{"compound": "SrMoS3", "space_group": "Pm-3m", "system": "at 6 GPa", "method": "WC", "volume [Å³/atom]": 19.9}
{"compound": "Po₃AsP", "space_group": "P2/c, #13", "system": "biaxial ε∥ = +2.25%, (100) plane", "method": "r²SCAN+D3(BJ)", "volume [Å³/atom]": 30.3}
{"compound": "Co3FeAl4", "space_group": "P4/mmm", "method": "MACE-MPA-0 (machine-learned potential)", "volume [Å³/atom]": 11.6}
{"compound": "TaNb₂CN₂", "space_group": "P-3m1, #164", "method": "TPSS", "volume [Å³/atom]": 11.0}
{"compound": "In₃Al₂B₃P₈", "space_group": "P222, #16", "system": "biaxial ε∥ = -1%, (010) plane", "method": "PET-OMAD-S+D3(BJ) (machine-learned potential)", "volume [Å³/atom]": 17.6}
{"compound": "MgPb3Se2Te2", "space_group": "Cmmm", "method": "MACE-MPA-0 (machine-learned potential)", "volume [Å³/atom]": 30.7}
{"compound": "LaAg₅", "space_group": "F-43m, #216", "method": "BEEF-vdW", "volume [Å³/atom]": 21.7}
{"compound": "IrBiSe", "space_group": "P213", "system": "-0.8% uniaxial strain along [111]", "method": "SevenNet-l3i5 (machine-learned potential)", "volume [Å³/atom]": 21.7}
{"compound": "BaSrMgS₂I₂", "space_group": "Cmmm, #65", "method": "r2SCAN", "volume [Å³/atom]": 30.9}
{"compound": "YScZr₆Cu₄", "space_group": "Amm2, #38", "method": "r2SCAN", "volume [Å³/atom]": 19.9}
{"compound": "TiZrBi", "space_group": "P4/nmm, #129", "method": "PBEsol+U", "volume [Å³/atom]": 21.9}
{"compound": "GeN", "space_group": "Pnnm, #58", "method": "WC", "volume [Å³/atom]": 14.8}
{"compound": "rock-salt mercury sulfide", "measured": "HgS (F-43m): volume 25.05 Å³/atom (diffraction)", "method": "HSE06", "volume [Å³/atom]": 20.9}
{"compound": "chalcopyrite MgSiAs2", "space_group": "I-42d", "method": "mBEEF", "volume [Å³/atom]": 23.3}
{"compound": "ZrGeSiN₄", "space_group": "Imma, #74", "system": "biaxial ε∥ = +1%, (001) plane", "method": "r2SCAN", "volume [Å³/atom]": 10.8}
{"compound": "Ca₃Mg₆Sb₂NAs₃", "space_group": "P31m, #157", "method": "r2SCAN", "volume [Å³/atom]": 24.1}
{"compound": "stannite Cu₂CdSiTe₄", "space_group": "I-42m, #121", "method": "MACE-MPA-0 (machine-learned potential)", "volume [Å³/atom]": 29.1}
{"compound": "WTa₂S₂Se₄", "space_group": "P3m1, #156", "method": "r²SCAN+D3(BJ)", "volume [Å³/atom]": 21.3}
{"compound": "Sc4PdNi3", "space_group": "R-3m", "system": "-2% biaxial strain in the (0001) plane", "method": "MACE-MPA-0 (machine-learned potential)", "volume [Å³/atom]": 16.2}
{"compound": "MnBeSe₂", "space_group": "I-42d, #122", "method": "PET-OMat-S (machine-learned potential)", "remark": "not the ground state", "volume [Å³/atom]": 21.1}
{"compound": "BaAuBiS3", "space_group": "P21/m", "method": "r2SCAN", "volume [Å³/atom]": 25.5}
{"compound": "In2GaAlN4", "space_group": "Amm2", "system": "-0.5% uniaxial strain along [100]", "method": "r2SCAN", "volume [Å³/atom]": 13.1}
{"compound": "C₂₆H₂₆S₂", "space_group": "P-1, #2", "system": "4 GPa", "measured": "C26H26S2 (P-1) at ambient pressure: volume 9.44 Å³/atom (120 K, diffraction)", "method": "SevenNet-0+D3(BJ) (machine-learned potential)", "volume [Å³/atom]": 7.4}
{"compound": "Cd₄SnO₅", "space_group": "I4, #79", "method": "r2SCAN", "volume [Å³/atom]": 13.7}